Simulation summary

Compound	Space group	System	experimental value	Method	Remark	Result
sodium lanthanum titanate	I-42m, tetragonal	Ca-for-Na substitution, 1/4 substitution	-	TPSS	doubtful	net μ<sub>spin</sub> per cell 0.003 Bohr magnetons; maximum local spin moment 0.000 Bohr magnetons
CsRb<sub>3</sub>H<sub>4</sub>	Pm-3m, cubic	neutral Rb self-interstitial, 32-atom supercell, referenced to the pure elements	-	PET-OMat-S (machine-learned potential)	-	E<sub>form</sub> 1.60 eV
AlIn<sub>3</sub>Se<sub>4</sub>	-	Hg-for-In substitution (site 2 of 3) in a sheet, 1/9 substitution	-	DFT-PBEsol	-	work function φ 5.46 eV
(010)-oriented Mg<sub>2</sub>CdHgTe<sub>4</sub> surface	Cm, monoclinic	slab thickness = 11.7 Å	-	DFT-PBE	-	surface energy per unit area 0.23 J/m^2
YNbO4	P2/c	-	-	DFT-PBE	-	electron band mass 1.98 m_0
(001)-oriented ScAg<sub>2</sub> surface	I4/mmm, tetragonal	slab thickness = 9.0 Å	-	DFT-PBEsol	-	theoretical band gap E<sub>g</sub> 0.00 eV
marshite (copper(I) iodide)	-	(110) surface plane, slab thickness = 6.3 Å	CuI (F-43m): electron affinity = 3 eV	DFT-PBEsol	-	conduction band minimum below the vacuum level 3.99 eV
InAl2As2Sb	Imm2	(010) surface, 6.4 Å film	-	r2SCAN+D3(BJ)	doubtful	work function φ 4.93 eV
AlTaO4	C2/c	(010) surface, 10.0 Å film	-	DFT-PBEsol	-	theoretical minimum direct band gap 3.205 eV
Ga<sub>2</sub>SeS	-	two-dimensional crystal	-	DFT-PBEsol	-	a-axis length 3.681 angstrom; lattice constant b 6.365 angstrom; thickness between the outermost atoms 4.877 angstrom
zinc-blende GaN	F-43m	(110) surface, 7.9 Å film	GaN (P63mc): ionisation energy = 7.5 eV (p-type; sum of electron affinity and band gap)	DFT-PBEsol	-	ionization potential 5.79 eV
(11-20)-oriented wurtzite aluminum nitride surface	P6<sub>3</sub>mc, hexagonal	slab thickness = 4.7 Å	AlN (wurtzite, P63mc): electron affinity = 1.9 eV (298 K)	SCAN	-	conduction band minimum below the vacuum level 3.15 eV
NbWSTe<sub>3</sub>	P3m1, trigonal	-	-	r2SCAN+rVV10	-	electronic DOS in a window of about ±0.4 eV centered on the Fermi energy 0.481 states/eV per atom
CoNiGeSi3	R3m	(11-20) surface, 3.9 Å film	-	DFT-PBE	-	surface energy per unit area 1.27 J/m^2
HfTaC<sub>2</sub>	R-3m, rhombohedral	Y-for-Hf substitution, 1/7 substitution	-	DFT (LDA)	-	electronic DOS in a window of about ±0.4 eV centered on the Fermi energy 0.261 states/eV per atom
diamond cubic silicon	Fd-3m, cubic	-	shear modulus = 64.1 GPa, Young's modulus = 160 GPa (diamond), C11 = 166 GPa (single crystal, 300 K), C12 = 64 GPa (single crystal, 300 K), C44 = 79.51 GPa (298 K), Poisson's ratio = 0.279	DFT-PBE	-	modulus of rigidity (Hill average) 62.69 GPa; E<sub>VRH</sub> 152.3 GPa; elastic stiffness c11 153.2 GPa; elastic stiffness c12 56.79 GPa; elastic stiffness c44 74.76 GPa; isotropic Poisson ratio (VRH) 0.214